Computed values

DFT (r2SCAN) predicts that monoclinic Au2PdGe4 (P2/m) has a L* value of 85, a CIELAB red-green coordinate a* of -1, a CIELAB b* of 3 and a C* of 4.
r2SCAN+U+rVV10 predicts that triclinic Co2NaKBr8 (P1) has a m* of holes at 2° from the c-axis of 5.0 m_0, a m* of holes at 3° from the normal to (100) of 9.3 m_0 and a hole effective mass mh* at 3° from [010] of 11 m_0.
r2SCAN+rVV10 gives orthorhombic ZrInBa2Se5 (Cmc21) a logarithmic derivative of the magnetic moment with respect to volume of 0.53 and a bulk modulus B of 41.4 GPa.
DFT (r2SCAN) gives La2CuSi3 (Fmmm) an E_form of -0.81 eV atom⁻¹.
r2SCAN+rVV10 predicts that orthorhombic Sn3MnTe4 (Cmmm) has a logarithmic derivative of the magnetic moment with respect to volume of 0.16 and a bulk modulus B of 48.9 GPa.
DFT (r2SCAN) predicts that hexagonal PbCuYb (P63/mmc) has a B0 of 58 GPa.
r2SCAN+U predicts that TiGeF6 (Fm-3m) has a per-atom electron population of the occupied F(2p) states of 5.5 and an occupied F 2p band center relative to the valence band maximum of -3.80 eV.
DFT (r2SCAN) gives monoclinic Pt2SrSb2 (C2/m) a ⟨ε2^inter⟩ (800–2500 nm) of 17.
r2SCAN+rVV10 predicts that Rb2CeTe3 (C2/m) has a mean Bader effective charge QB of Rb of 0.78 e, a mean Bader effective charge QB of Ce of 1.72 e and a mean Bader effective charge QB of Te of -1.09 e.
r2SCAN+rVV10 predicts that triclinic C12H14Cl4N2Pt (P-1) has an effective hole mass along a direction 16° from the a axis of 16 m_0.
DFT (r2SCAN) gives monoclinic V3Th2KO12 (C2/c) an E_form of -3.12 eV atom⁻¹.
DFT (r2SCAN) predicts that trigonal SnNa2TeO6 (P-31c) has a bandgap pressure coefficient αP of 58.3 meV/GPa, a calculated bandgap volume deformation potential αV of -3.54 eV, a calculated volume deformation potential of the minimum direct band gap of -3.49 eV and a bulk modulus B of 60.8 GPa.
DFT (r2SCAN) gives monoclinic InAuMgCa (C2/m) a volume-normalised absorption cross-section of a small spherical particle in water over 400–700 nm of 16 μm²/μm³ and a volume-normalised absorption cross-section of a small spherical particle in water over 700–1350 nm of 5.4 μm²/μm³.
Measurements on Ti2AlC0.5N0.5 (alloy, P63/mmc) find a bulk modulus of 152 GPa (300 K, resonant ultrasound spectroscopy). DFT (r2SCAN) predicts that trigonal Al2Ti4CN (P-3m1) has a B0 of 155 GPa.
r2SCAN + spin-orbit coupling gives CoNi6Rh (P4/mmm) a magneto-crystalline anisotropy energy density K_MCA of -0.76 MJ/m³, a magnetocrystalline anisotropy (MCA) of -0.060 meV per magnetic atom and a spin contribution to the magnetization of 0.99 T.
DFT (r2SCAN) predicts that orthorhombic Cu5Pt6W (Cmmm) has a volume-normalised absorption cross-section of a small spherical particle in water over 400–700 nm of 11 μm²/μm³ and a volume-normalised absorption cross-section of a small spherical particle in water over 700–1350 nm of 3.3 μm²/μm³.